First-principles data

CuNiMnO4 (space group Imma) by Boltzmann equation in the hybrid HSE06 -> wave-like tunneling fraction of κL at room temperature from the Boltzmann transport equation with HSE06 9.53 %, mean relative phonon linewidth at room temperature (BTE, HSE06) 3.69 %
Bi2Sr2O2Se3 (space group C2/m) by r2SCAN+rVV10 -> V/N 24 Å3/atom; vs measured: Bi2Sr2O2Se3 (P21/c): volume 24.33 Å³/atom (295 K, diffraction)
NaYMnWO6 (space group P21) by r2SCAN+U -> magnetic moment 0.0 μ_B/atom
dinickel boride (space group I4/mcm) by DFT (r2SCAN) -> bulk modulus K 277 GPa; vs measured: bulk modulus 236.8 GPa (powder, high-pressure X-ray diffraction)
Al2Ca3As4 (space group C2/c) by DFT (r2SCAN) -> bulk modulus K 55 GPa
calcium gallogermanate (space group P321) by DFT (r2SCAN) -> V/N 12 Å3/atom
TbScAgGa3 (space group P3m1) by DFT (r2SCAN) -> intermediate principal plasma energy normalized to the largest 1, solar absorptivity of a planar surface 45 %, visible light transmittance of a film 200 nm thick 0.00 %, Q_LSP (−ε′/ε″) at 555 nm 0.01, R(555 nm) 58 %, reflectance contrast between polarisations at 555 nm 7 points
Zn2Ag2La3Si4 (017) (space group Immm) by DFT (r2SCAN) -> γ_surf 1.1 J/m^2